- CSi3 (space group P3m1), +1% uniaxial strain along [0001]: TPSS average volume per atom 15 Å3/atom
- Li4CaMgSn2 (space group R-3m): MACE-MPA-0 (machine-learned potential) E_form -0.4 eV per atom
- CuPt-ordered InGaSb2, (0001) in-plane biaxial strain of -1.5%: PET-OMat-S (machine-learned potential) (remark: without LO-TO splitting) highest-frequency Γ mode without LO–TO splitting 197 cm^-1
- Hf2V (space group P-3m1), (0001) in-plane biaxial strain of +1%: DFT-PBE lattice constant a 3.175 Å, length of lattice vector c 13.68 Å, theoretical density 11.34 g/cc, nearest-neighbor distance averaged over all atoms 2.801 Å, minimum first-shell coordination distance d_min of Hf 2.845 Å, longest Hf bond length in the first coordination shell 3.178 Å
- orthorhombic MgGeN2 (space group Pna21), -0.75% biaxial strain in the (001) plane: HSE06@PBE calculated minimum direct band gap 4.009 eV [experiment: MgGeN2 (Pna21): band gap = 4.28 eV (film, optical transmittance)]
- Ni3Sn2Bi2 (space group Cm): PET-OMat-S (machine-learned potential) incompressibility 85 GPa
- Hf2NbCr2N5 (space group R3m): DFT-PBE (remark: doubtful: it includes the strain energy of another functional's geometry) E_form -1.2 eV per atom
- ZnCdGaAl3O8 (space group R3m), (0001) in-plane biaxial strain of -0.75%: DFT-r2SCAN hole effective mass (harmonic mean over directions) 1.041 m_e
- monoclinic hafnium oxide (space group P2_1/c), at a pressure of 7.5 GPa: HSE06@PBE calculated VBM–CBM gap 6.2 eV [experiment: HfO2 (monoclinic, P21/c) at ambient pressure: band gap = 6.0 eV (approximate)]
- K6ZnS4 (space group P63mc), -1.5% uniaxial strain along [11-20]: DFT-r2SCAN (remark: doubtful) hole effective mass (harmonic mean over directions) 1.689 m_e
- OsRu3B8 (space group Amm2): rev-vdW-DF2 density of states within about 0.4 eV of the Fermi energy 0.235 states/eV per atom
- Al5GaN6 (space group P3m1): DFT-PBEsol elastic modulus C33 362.7 GPa, elastic modulus C44 105.9 GPa, Poisson's ratio (Hill) 0.255, hardness (Vickers, empirical estimate) 17.61 GPa, longitudinal sound velocity v_l (polycrystalline) 9.707 km s⁻¹, S-wave velocity of the polycrystalline material 5.567 km s⁻¹
- Cu2InGaO4 (space group P-3m1): DFT-PBEsol (remark: doubtful: the gap is so narrow that the bands may be inverted) electron effective mass 0.45 m_e
- Ba2ZrTiO6 (space group P4/mmm): DFT-PBEsol E_form -3.3 eV per atom
- Li4AgAlSn2 (space group C2/m): DFT-PBEsol average volume per atom 19 Å3/atom
- Sr2MnCoO6 (space group P4/mmm), -1% biaxial strain in the (110) plane: DFT-PBE density of states within about 0.2 eV of the Fermi energy 0.588 states/eV per atom, spin polarization near the Fermi level 6.05 %, maximum atom-resolved spin moment 2.311 μ_B, E_strained − E_unstrained 2.120 meV per atom, avg. in-plane stress (+ = tension) -3.128 GPa
- HfWN2 (space group P-6m2): SCAN density of states within about 0.2 eV of the Fermi energy 0.263 states/eV per atom, mean Fermi speed 2.770 10⁵ m/s
- bcc Fe (space group Im-3m): DFT (LDA) density of states within about 0.2 eV of the Fermi energy 0.993 states/eV per atom, mean Fermi speed 4.077 10⁵ m/s, spin polarization near the Fermi level 42.26 %, maximum atom-resolved spin moment 2.110 μ_B, VRH shear modulus G 117.8 GPa, Hill-averaged Young's modulus 306.7 GPa [experiment: ordered moment = 2.22 μB (bcc, for Fe, polarised neutron diffraction), shear modulus = 84 GPa (α, bcc), Young's modulus = 211.4 GPa (bcc)]
- KLiSnN2 (space group P-4m2), (100) in-plane biaxial strain of +0.5%: DFT-PBEsol electron effective mass 0.19 m_e
- gold (space group Im-3m): DFT-PBE average volume per atom 18 Å3/atom [experiment: Au (Fm-3m): volume = 16.96 Å³/atom (diffraction)]
- NaInGeF6 (space group F-43m): DFT-PBE average volume per atom 17 Å3/atom
- Ge3Si3N8 (space group Imm2), (001) in-plane biaxial strain of -2%: DFT-PBE longest Ge bond length in the first coordination shell 2.036 Å, (001) out-of-plane strain 1.559 %
- MgGeO2 (space group P3m1): DFT (LDA) hole effective mass (harmonic mean over directions) 3.849 m_e
- Ca3RuFeO6 (space group R-3c): PBE+U net spin moment 0.5 μB per atom